SevenNet-0 (machine-learned potential) gives Hg₂BiBr [R3m] (remark: doubtful: it includes the strain energy of another functional's geometry) a ΔH_f of -0.15 eV atom⁻¹.

GGA-PBE predicts that Hf₂Ni₃Ge [P6₃/mmc] has a ΔH_f of -0.55 eV atom⁻¹.

WC gives Cs₂SnI₆ double perovskite (+1% uniaxial strain along [111]) a V/N of 41.1 Å³ per atom. Measurements on unstrained Cs2SnI6 (Fm-3m) find a volume of 43.67 Å³/atom (293 K, diffraction).

GGA-PBE gives zinc-blende CuCl [F-43m] (-0.75% biaxial strain in the (110) plane) (remark: without LO-TO splitting) a highest phonon wavenumber at q = 0 (without LO–TO splitting) of 142 cm^-1. Measurements on unstrained CuCl (F-43m) find a highest zone-centre phonon of 166 cm⁻¹ (4.2 K, inelastic neutron scattering).

AM05 gives zinc-blende CdTe [F-43m] (+1.2% uniaxial strain along [001]) (remark: without LO-TO splitting) a highest phonon wavenumber at q = 0 (without LO–TO splitting) of 138 cm^-1. As measured, unstrained CdTe (F-43m) has a highest zone-centre phonon of 141 cm⁻¹ (Raman scattering).

GGA-PBE gives ScNbO4 [Cmc21] a V/N of 13.1 Å³ per atom.

PBE+D3(BJ) gives Sn₃GeSe₈ [P2/m] a ΔE relative to the P-3m1 configuration of 1.019 meV atom⁻¹.

LDA (VWN)+SOC predicts that SnCdS₂ [P4/mmm] has a N(E) within ~0.2 eV of E_F of 0.195 states/eV per atom.

PET-MAD-S 1.6+D3(BJ) (machine-learned potential) predicts that AsSbSeTe₂ [R3m] has a bulk modulus of 30 GPa.

GGA-PBEsol predicts that ScInN₂ [P4/mmm] (remark: doubtful) has a static ε_r of 61.0.

PBE+D3(BJ) predicts that Sb₆SeTe₈ [Cm] has a V/N of 30.9 Å³ per atom.

r²SCAN predicts that SnSi₅C₄Ge₂ [Cm] has a distance from silicon to the closest atom in its first coordination shell of 1.858 Å and a longest Si–X distance (X = first-shell neighbor) of 2.269 Å.

AM05 gives L12 Pd3Fe [Pm-3m] a magnetic moment per atom of 1.08 μB per atom. In experiments on it, the saturation moment per atom is 1.1 μB (Cu3Au type, polycrystal, atomically ordered, extrapolated to 0 K, magnetisation).

revPBE predicts that CuCr₂O₄ [Imma] (remark: doubtful) has a N(E) within ~0.4 eV of E_F of 0.564 states/eV per atom.

GGA-PBE predicts that hexagonal Ta5Si3 [P63/mcm] (+2% biaxial strain in the (0001) plane) has a lattice parameter along the a axis of 7.676 Å, a length of lattice vector c of 5.220 Å, a volumetric mass density of 12.33 g/cm3, an average nearest-neighbor distance of 2.639 Å, a distance from silicon to the closest atom in its first coordination shell of 2.649 Å and a longest Si–X distance (X = first-shell neighbor) of 3.076 Å. Experiment gives unstrained Ta5Si3 (Mn5Si3 type, P63/mcm) a = 7.459, c = 5.215 Å. Experiment gives unstrained Ta5Si3 (hexagonal, P63/mcm) a density of 13060 kg/m³.

PET-MAD-S 1.6 (machine-learned potential) predicts that Lu₂AgTl [Fm-3m] (remark: without LO-TO splitting) has a highest phonon wavenumber at q = 0 (without LO–TO splitting) of 105 cm^-1.

GGA-PBEsol gives GeSi2C2Sn [P3m1] (+0.75% biaxial strain in the (0001) plane) a V/N of 15.7 Å³ per atom.

GGA-PBE predicts that Ti3V2CN4 [R3m] (at 12 GPa) has a N(E) within ~0.2 eV of E_F of 0.465 states/eV per atom.

GGA-PBEsol gives ZrNbO₄ [P4/mmm] (+2.4% uniaxial strain along [001], other dimensions held) a N(E) within ~0.2 eV of E_F of 0.769 states/eV per atom.

GGA-PBE predicts that matlockite-type BaFCl [P4/nmm] (-0.5% uniaxial strain along [110]) has a V/N of 24.1 Å³ per atom. As measured, unstrained BaFCl (P4/nmm) has a volume of 23.56 Å³/atom (diffraction).

revPBE gives HfZrAs₄ [Pmn2₁] a computed band-gap energy of 0.00 eV.

GGA-PBEsol gives Pb₂ZrSnO₆ [Cm] (+2.4% biaxial strain in the (001) plane, other dimensions held) an average nearest-neighbor distance of 2.120 Å, a distance from oxygen to the closest atom in its first coordination shell of 2.010 Å and a longest O–X distance (X = first-shell neighbor) of 2.277 Å.

GGA-PBE predicts that Ge7Si5 [P3m1] has a computed band-gap energy of 0.16 eV.

SCAN gives TiSi [Cmmm] (-4.5% biaxial strain in the (001) plane, other dimensions held) a computed band-gap energy of 0.00 eV. Measurements on unstrained TiSi (Pnma) find a band gap of 0 eV (metallic, no gap).

CHGNet 0.3.0 (machine-learned potential) predicts that HfCo₂ [Fd-3m] (remark: without LO-TO splitting) has a highest phonon wavenumber at q = 0 (without LO–TO splitting) of 152 cm^-1.

HSE06@PBE predicts that LiPO₂ [P3m1] has a computed band-gap energy of 2.32 eV.

r²SCAN gives Ni [Fm-3m] a bulk modulus of 219 GPa. Experimentally, Ni (Fm-3m) has a bulk modulus of 176 GPa (fcc, commercial purity).

rev-vdW-DF2 gives MoB [I41/amd] (+2% uniaxial strain along [110]) a N(E) within ~0.2 eV of E_F of 0.337 states/eV per atom.

PBE+U gives Sr₄TiCr₂O₁₀ [Imm2] a maximum spin magnetic moment on a single atom of 2.040 Bohr magnetons.

GGA-PBEsol gives TiVO₄ [Pc] (-3% biaxial strain in the (010) plane) a V/N of 9.8 Å³ per atom.

PBE0@PBE predicts that MgZnO₂ [Cm] (+1.5% uniaxial strain along [100]) has a computed minimum direct energy gap of 4.302 eV. When MgZnO2 (alloy, P63mc) is measured, the band gap is 4.5 eV (film).

MACE-MPA-0 (machine-learned potential) predicts that Co₂Fe₃ [C2/m] has a bulk modulus of 208 GPa.